Simulation summary

[GGA-PBEsol] CdPb3 in Pm-3m: V/N = 28 Å³ per atom
[PET-OMat-S (machine-learned potential)] tetragonal As1 B2 N1 in P-4m2, uniaxial strain ∥ [110]: +3%: V/N = 10 Å³ per atom
[r²SCAN] hexagonal C1 In1 Ti2 in P63/mmc, +1% equibiaxial strain in (0001): V/N = 15 Å³ per atom
[SevenNet-0 (machine-learned potential)] trigonal niobium subcarbide in P-3m1: V/N = 14 Å³ per atom
[revTPSS] LiIrGa2 in Fm-3m: V/N = 13 Å³ per atom; vs expt.: volume = 13.53 Å³/atom (diffraction)
[GGA-PBE] 1T-lithium titanium disulfide, +0.8% equibiaxial strain in (11-20): V/N = 16 Å³ per atom; vs expt.: unstrained LiTiS2 (P-3m1): volume = 16.03 Å³/atom (diffraction)
[GGA-PBE] scheelite-type strontium molybdate in I41/a: V/N = 15 Å³ per atom; vs expt.: volume = 14.59 Å³/atom (diffraction)
[GGA-PBEsol] rhombohedral Ca1 Cd1 in R-3m: V/N = 27 Å³ per atom